Formula; Symmetry; System; Theory; Remark; Result; experiment
HfZr2TiO8; P2; As substituting for O (site 4 of 4), 4.17% As; mBJ; doubtful; net spin moment of the cell 1 μB; -
L12 Pt₃Cd; -; (111) slab, 4.6 Å slab; DFT (r2SCAN); -; surface energy 1.4 J/m²; -
MnBi₂P₂I₂; #166; -; DFT (LDA); doubtful: it includes the strain energy of another functional's geometry; formation energy -0.2 eV per atom; -
GeSi₅N₈; #6; v_N× defect (site 5 of 8), 28 atoms per supercell; DFT-PBEsol; doubtful; "net spin moment of the cell 0.500 μB; largest spin moment on one atom 0.033 μB"; -
AuCuSn₂; #146; -; DFT (r2SCAN); -; formation energy -0.1 eV per atom; -
TiAg; #12; -; EAM (force field); -; volume 18 Å³ per atom; TiAg (P4/mmm): volume 17.17 Å³/atom (diffraction)
TiRuO₃; #161; -; DFT-PBE; -; volume 10 Å³ per atom; -
CsK; #221; -; SCAN; -; density of states within about 0.4 eV of the Fermi level 0.907 states/eV per atom; -
CoPd; #166; (101̄0) slab, 6.2 Å slab; DFT-PBE; -; "density of states within about 0.2 eV of the Fermi level 1.242 states/eV per atom; spin polarisation near the Fermi level -76.48 %; largest spin moment on one atom 1.985 μB"; -
Th₃In₅; #63; Hg_In defect (site 2 of 3), on 1 of 20 sublattice sites; DFT (r2SCAN); -; substitution energy 0.2 eV; -
Hg₄Zn₄Se₃STe₄; #6; -; PET-MAD-S 1.6 (machine-learned potential); -; formation energy -0.4 eV per atom; -
ferruccite (NaBF4); Cmcm; neutral Na vacancy, 36-atom cell; DFT-PBEsol; -; "mean outward shift of the defect site's first shell of neighbours 0.046 Å; largest shift of a host atom 0.077 Å"; -
W₄S₃Se₄Te; #156; Bi_Se defect (site 3 of 4), on 1 of 12 sublattice sites; PBE0; doubtful; calculated gap between filled and empty levels 0.000 eV; -
rutile-type SiO₂; -; -; DFT-PBE; -; calculated smallest direct gap 5.013 eV; optical gap 8.75 eV (single crystal, 290 K, optical absorption threshold)
MnCo; P-6m2; -; DFT-PBE; -; "density of states within about 0.2 eV of the Fermi level 1.286 states/eV per atom; mean Fermi velocity 3.195 10⁵ m/s"; -
Hf₂Ti₃N₅; #139; S_N defect (next to 1 Hf and 5 Ti), on 1 of 25 sublattice sites; DFT-PBEsol; -; density of states within about 0.4 eV of the Fermi level 0.386 states/eV per atom; -
HfSSe; C2/m; -; PET-MAD-S 1.6+D3(BJ) (machine-learned potential); -; volume 24 Å³ per atom; -
TaNbC; #156; (112̄0) slab, 4.7 Å slab; DFT (r2SCAN); -; density of states within about 0.2 eV of the Fermi level 0.776 states/eV per atom; -
TaNb₅AsP₅; #8; v_P× defect (site 1 of 5), pure-element reservoirs, 36-atom supercell; SevenNet-l3i5 (machine-learned potential); -; formation energy 3.3 eV; -
MgB₂TiO₆; #148; -; MACE-MPA-0 (machine-learned potential); -; formation energy -2.8 eV per atom; -
Al₄SiO₈; #12; -; rigid-ion Morse (force field); without LO-TO splitting; highest zone-center phonon 971 cm⁻¹; -
InS; P63/mmc; Sn substituting for In, 1 in 16; SevenNet-l3i5+D3(BJ) (machine-learned potential); -; substitution energy 0.2 eV; -
In₅As₃Sb₂; #8; -; PBE+D2; doubtful: it includes the strain energy of another functional's geometry; formation energy 0.1 eV per atom; -
Na₃TaS₄; #215; v_Ta× defect, 32 atoms per supercell; DFT-PBEsol; -; "net spin moment of the cell 5 μB; largest spin moment on one atom 0.705 μB"; -